Simulation summary

| Compound | Symmetry | Case | Functional | Remark | Result | measured |
|---|---|---|---|---|---|---|
| Cu4 La1 Pd1 | F$\bar{4}$3m | - | r2SCAN meta-GGA | - | elastic constant (C11) 168 GPa; elastic constant (C12) 89.1 GPa; elastic constant (C44) 39.1 GPa | - |
| Ba2Pt4CuAs3 | P-4m2 | - | r2SCAN meta-GGA | - | absorption of a small sphere in water (400 to 700 nm) 18 μm²/μm³; absorption of a small sphere in water (700 to 1350 nm) 8.5 μm²/μm³ | - |
| Ag5 Al1 Zn4 | P4/mmm | - | r2SCAN meta-GGA | - | states at the Fermi level 0.22 per eV per atom | - |
| Cu1 Ni1 Pd2 | P4/mmm | - | r2SCAN meta-GGA | - | reflectance (450 nm) 59 %; reflectance (550 nm) 64 %; reflectance (633 nm) 68 %; reflectance (650 nm) 69 % | - |
| Ti6IrN4 | Cmcm | - | r2SCAN meta-GGA | - | nearest neighbours (Ti–N) 2.03 Å; nearest neighbours (Ti–Ir) 2.49 Å | - |
| Ir2 Mn1 Pt1 | P4/mmm | - | r2SCAN meta-GGA | - | colour CIELAB (L*) 84; colour CIELAB (a*) 2; colour CIELAB (b*) -1; colour CIELAB (C*) 2 | - |
| Ca3 Pd4 Sc1 | P4/mmm | - | r2SCAN meta-GGA | metallic, and in good metals electrons carry most of the heat | bulk over shear modulus 2.63; longitudinal sound speed 4.20 km/s; transverse sound speed 2.11 km/s; mean sound speed 2.36 km/s; Debye temperature 257 K; minimum lattice thermal conductivity 0.62 W/(m K) | - |
| Mg2 Pd3 | C2/m | - | r2SCAN meta-GGA | - | interband ε2 (0.5 eV) 62; interband ε2 (0.75 eV) 28; interband ε2 (1 eV) 30; interband ε2 (1.25 eV) 29; interband ε2 (1.5 eV) 25; interband ε2 (2 eV) 17 | - |
| Bi2 Ta1 Ti4 | I4/mcm | - | r2SCAN meta-GGA | - | net spin moment (with spin-orbit coupling) 0.42 μB per formula unit | - |
| F6 Li1 Mo1 Tl2 | Fm$\bar{3}$m | - | r2SCAN+U | - | energy above hull 0.0 meV/atom; density 7.11 g/cm³; formation energy with spin-orbit coupling -2.532 eV/atom | - |
| Eu1 F7 K3 | Cm | - | r2SCAN meta-GGA | - | nearest neighbours (Eu–F) 2.18 Å; nearest neighbours (K–F) 2.58 Å | - |
| Ir1 Rh1 Ta1 | P6$_{3}$/mmc | - | r2SCAN meta-GGA | - | reflectance (450 nm) 54 %; reflectance (550 nm) 57 %; reflectance (633 nm) 52 %; reflectance (650 nm) 51 % | - |
| scandium niobate | I4$_{1}$/a | - | GW (G₀W₀@r2SCAN) | - | calculated band gap 5.32 eV | ScNbO4 (monoclinic wolframite-type, P2/c): band gap = 4.8 eV (powder, UV-vis diffuse reflectance) |
| ThB6 | Pm-3m | - | r2SCAN meta-GGA | - | shear modulus 127 GPa; Young's modulus 315 GPa; Poisson ratio 0.24; density 7.11 g/cm³; hydrostatic bulk modulus 204 GPa; universal anisotropy index 1.8 | density = 7.1 g/cm³ (CaB6 type, X-ray density) |
| Cu1 Na1 Te3 Zr1 | Pnma | - | r2SCAN+rVV10 | - | states at Fermi level with spin-orbit coupling 0.03 per eV per atom | - |
| C$_{8}$H$_{16}$O$_{5}$Sn | C2/c | - | r2SCAN+rVV10 | - | hole mass (along b) 1.1 m_e; hole mass (at 17° from c) 9.3 m_e; hole mass (at 17° from the normal to the bc plane) 9.7 m_e | - |
| Au1 Ca1 In2 Pt1 | P4/nmm | - | r2SCAN meta-GGA | - | colour CIELAB (L*) 87; colour CIELAB (a*) -3; colour CIELAB (b*) 11; colour CIELAB (C*) 12 | - |
| Ba1 In2 Mg1 Zn1 | I$\bar{4}$m2 | - | r2SCAN meta-GGA | - | interband ε2 (3 eV) 12; interband ε2 (5 eV) 4.2 | - |
| Cd1 Cl8 K3 Na3 | R$\bar{3}$m | - | r2SCAN + spin-orbit coupling | - | valence spin splitting 0.00 meV; valence spin splitting coefficient α 0.00 eV Å; conduction spin splitting 0.00 meV; conduction spin splitting coefficient α 0.00 eV Å | - |
| Au2 Ba5 O1 Pd1 | Cmc2$_{1}$ | - | r2SCAN meta-GGA | - | states at the Fermi level 0.43 per eV per atom | - |
| Ca2Cu2Zn3 | C2/m | - | r2SCAN meta-GGA | - | elastic constant (C11) 77.7 GPa; elastic constant (C12) 40.0 GPa; elastic constant (C13) 27.2 GPa; elastic constant (C22) 102 GPa; elastic constant (C23) 66.1 GPa; elastic constant (C33) 103 GPa | - |
| Ga1 Y1 Zn1 | Immm | - | r2SCAN meta-GGA | - | permittivity at 633 nm (ε1) -3.3; permittivity at 633 nm (ε2) 12 | - |
| I1 Ta1 Te4 | P$\bar{1}$ | - | r2SCAN+rVV10 | - | elastic constant (C24) 0.0 GPa; elastic constant (C25) -1.7 GPa; elastic constant (C26) 0.4 GPa; elastic constant (C34) 8.5 GPa; elastic constant (C35) 2.1 GPa; elastic constant (C36) -0.9 GPa | - |
| Ga2SnBi2 | P4/mbm | 119Sn Mössbauer spectrum | r2SCAN+rVV10 | - | isomer shift against CaSnO3 or SnO2 (Sn) 2.86 mm/s; quadrupole splitting (Sn) 0.56 mm/s; field gradient Vzz (Sn) -6.73 ×10²¹ V/m²; field gradient's asymmetry (Sn) 0.00 | - |
| Ge2 Rh3 Y1 | P6/mmm | - | r2SCAN meta-GGA | - | shear modulus 94.9 GPa; Young's modulus 241 GPa; Poisson ratio 0.27; density 8.95 g/cm³; hydrostatic bulk modulus 171 GPa; universal anisotropy index 0.08 | - |
| C3 Cr1 La3 | Cmcm | - | r2SCAN meta-GGA | - | states at the Fermi level 0.33 per eV per atom | - |
| PdTe2 | Cmc21 | - | r2SCAN+rVV10 | - | absorption of a small sphere in water (400 to 700 nm) 15 μm²/μm³; absorption of a small sphere in water (700 to 1350 nm) 4.0 μm²/μm³ | - |
| Ga1 La2 Pt4 Sb3 | P$\bar{4}$m2 | - | r2SCAN meta-GGA | - | plasma frequency 4.23 eV; rms Fermi velocity 6.22 ×10⁵ m/s; resistivity times mean free path 18.5 ×10⁻¹⁶ Ω m²; lowest plasma frequency 3.36 eV; highest plasma frequency 4.61 eV; resistivity times mean free path along best axis 15.6 ×10⁻¹⁶ Ω m² | - |
| B2 Mn1 V1 | Pnma | - | r2SCAN meta-GGA | - | states at the Fermi level 0.51 per eV per atom | - |
| Co1 Cr2 Ir5 | Amm2 | - | r2SCAN meta-GGA | - | volume 13.4 Å³ per atom | - |
| Fe1 Mn1 Sb1 Ti1 | F$\bar{4}$3m | - | r2SCAN meta-GGA | - | states at the Fermi level per eV per atom of its element (Ti 3d) 0.48; states at the Fermi level per eV per atom of its element (Mn 3d) 1.50; states at the Fermi level per eV per atom of its element (Fe 3d) 1.09; states at the Fermi level per eV per atom of its element (Sb 5s) 0.012; states at the Fermi level per eV per atom of its element (Sb 5p) 0.057 | - |
| Ag3 Ga1 Zn2 | Cmcm | - | r2SCAN meta-GGA | - | plasma frequency 6.04 eV; rms Fermi velocity 9.37 ×10⁵ m/s; resistivity times mean free path 13.8 ×10⁻¹⁶ Ω m²; lowest plasma frequency 5.81 eV; highest plasma frequency 6.22 eV; resistivity times mean free path along best axis 12.7 ×10⁻¹⁶ Ω m² | - |